NiO in R-3m, P-for-O substitution, site fraction 1/14 by PW91 → computed widest DOS gap near the Fermi level EF 0.346 eV, computed E_LUMO − E_HOMO 0.000 eV; vs lab value: undoped NiO (R-3m): band gap = 3.5 eV (4 K, optical reflectivity)
ZnCd3S3Se in R3m by HSE06@PBE → computed widest DOS gap near the Fermi level EF 2.046 eV, computed E_LUMO − E_HOMO 2.046 eV
Al2Ga3InN6 in P3m1, neutral missing N atom (site 1 of 6), 36-atom supercell by PBEsol → computed widest DOS gap near the Fermi level EF 1.804 eV, computed E_LUMO − E_HOMO 0.000 eV
Al3Ga2In3N8 in P3m1, neutral missing N atom (site 6 of 8), 48-atom supercell by r2SCAN → computed widest DOS gap near the Fermi level EF 0.920 eV, computed E_LUMO − E_HOMO 0.000 eV
TlLuSe2 in R-3m by PBE0 → computed widest DOS gap near the Fermi level EF 2.135 eV, computed E_LUMO − E_HOMO 2.135 eV
CdHgPI in Pmm2, neutral I vacancy, 32-atom cell by LDA → computed widest DOS gap near the Fermi level EF 0.866 eV, computed E_LUMO − E_HOMO 0.000 eV
In2GaAlP4 in R3m, neutral Ga-on-In antisite (site 2 of 2), 32-atom cell by HSE06@PBE → computed widest DOS gap near the Fermi level EF 1.624 eV, computed E_LUMO − E_HOMO 1.624 eV; vs lab value: undoped Al0.25Ga0.25In0.5P (alloy, F-43m): band gap = 2.25 eV (disordered alloy, at direct-indirect crossover composition)
NbNa2SbO6 in R3, neutral Sb antisite on the Nb site, 40-atom supercell by HSE06@PBE → computed widest DOS gap near the Fermi level EF 4.462 eV, computed E_LUMO − E_HOMO 4.462 eV
Al3La3N2O6 in Cm, neutral missing La atom (next to 1 N and 3 O), 28-atom supercell by HSE06@PBE → computed widest DOS gap near the Fermi level EF 2.326 eV, computed E_LUMO − E_HOMO 1.469 eV, net spin magnetic moment per cell 3 Bohr magnetons, largest atomic spin magnetic moment 0.494 Bohr magnetons
trigonal Se in P3121, substitutional P atom, site fraction 1/27 by r2SCAN → computed widest DOS gap near the Fermi level EF 0.613 eV, computed E_LUMO − E_HOMO 0.000 eV; vs lab value: undoped Se (hexagonal (grey, metallic), P3121): band gap = 1.79 eV (300 K)
GeSi3 in R3m, under +4.5% of biaxial strain in the (0001) plane ({111} on the underlying cubic axes) by r2SCAN → computed widest DOS gap near the Fermi level EF 0.348 eV, computed E_LUMO − E_HOMO 0.348 eV
GeSi5 in Cm, Sb-for-Ge substitution (site 1 of 2), x_Sb = 16.7% by WC → computed widest DOS gap near the Fermi level EF 0.275 eV, computed E_LUMO − E_HOMO 0.000 eV
InGa4N5 in R3m by RPBE → computed widest DOS gap near the Fermi level EF 0.716 eV, computed E_LUMO − E_HOMO 0.716 eV; vs lab value: InGa4N5 (alloy, P63mc): band gap = 2.66 eV (film, 45 nm, band-edge photoluminescence peak)
YLaO3 in P3m1 by r²SCANh → computed widest DOS gap near the Fermi level EF 4.824 eV, computed E_LUMO − E_HOMO 4.824 eV
GeSi9 in R3m, neutral Si antisite on the Ge site, 40-atom supercell by GFN1-xTB (tight binding) → computed widest DOS gap near the Fermi level EF 0.487 eV, computed E_LUMO − E_HOMO 0.487 eV
TeSO6 in R-3 by HSE06@PBE → computed widest DOS gap near the Fermi level EF 2.817 eV, computed E_LUMO − E_HOMO 2.817 eV